Computed values

formula & space group & system & functional & result & measured \\
\hline
Nb9PdAs7 & P-6 & - & r2SCAN & V/N 16.9 Å³/atom & volume 16.84 Å³/atom (295 K, diffraction) \\
triclinic Sr3Y2Sb4 & P1, no. 1 & - & r2SCAN & mass density 5.14 g/cm^3; energy above the lowest-energy combination of other phases 67 meV per atom; crystal binding energy relative to isolated atoms 3.90 eV/atom & - \\
triclinic CsAgCoF6 & P-1, no. 2 & - & r2SCAN+U & E(lowest non-altermagnetic order) − E(lowest altermagnetic order) -12.9 meV per magnetic atom & - \\
NiCoTe3 & R-3m & - & r2SCAN+rVV10 & site magnetic moment (max.) 1.73 μ_B; saturation magnetization 0.00 T; Fermi-level spin polarization magnitude 0.00 %; energy advantage of parallel spin alignment over the best alternative arrangement -33 meV per magnetic atom & - \\
trigonal K3CaY3Te7 & P3m1, no. 156 & - & r2SCAN & modulus of elasticity in shear 18 GPa; Young's modulus E 46 GPa & - \\
tetragonal NaSrMgBiTe & P4/nmm, no. 129 & - & HSE06 with spin-orbit coupling & difference between the direct and fundamental band gaps (HSE06+SOC) 0.00 eV; SOC-induced band gap narrowing (HSE06) 0.56 eV & - \\
orthorhombic Ga2Si & Pmma, no. 51 & - & r2SCAN & mass density 4.95 g/cm^3; energy above the lowest-energy combination of other phases 108 meV per atom; crystal binding energy relative to isolated atoms 3.34 eV/atom; DOS at EF 0.25 per eV per atom & - \\
triclinic Ag3Ga2P3 & P1, no. 1 & - & r2SCAN+rVV10 & net magnetization 0.00 μ_B/atom & - \\
tetragonal CoNi3Be4 & I4/mmm, no. 139 & - & r2SCAN & E_f -0.43 eV/atom & - \\
monoclinic RhAu3Sb2 & Pm, no. 6 & - & r2SCAN+rVV10 & V/N 19.8 Å³/atom & - \\
cubic Ti4Fe4Rh3Sn4 & P-43m, no. 215 & - & r2SCAN & site magnetic moment (max.) 2.31 μ_B; saturation magnetization 0.13 T; Fermi-level spin polarization magnitude 13 %; energy advantage of parallel spin alignment over the best alternative arrangement -44 meV per magnetic atom & - \\
Li2MgAs2 & Cmc21 & - & r2SCAN+rVV10 & calculated energy band gap 0.71 eV & - \\
tetragonal Mn2Ga3 & P4/m, no. 83 & - & r2SCAN & mass density 7.35 g/cm^3; energy above the lowest-energy combination of other phases 28 meV per atom; crystal binding energy relative to isolated atoms 3.17 eV/atom; DOS at EF 0.30 per eV per atom & - \\
Mg5Sn3Ge2P10 & I-4 & - & r2SCAN & modulus of elasticity in shear 32 GPa; Young's modulus E 82 GPa & - \\
orthorhombic Ti11B18C2 & Immm, no. 71 & - & r2SCAN & incompressibility 263 GPa & - \\
monoclinic Mg3Ru2In5 & C2/m, no. 12 & spin-unpolarized & r2SCAN & mass density 5.91 g/cm^3; crystal binding energy relative to isolated atoms 3.10 eV/atom; DOS at EF 0.375 per eV per atom & - \\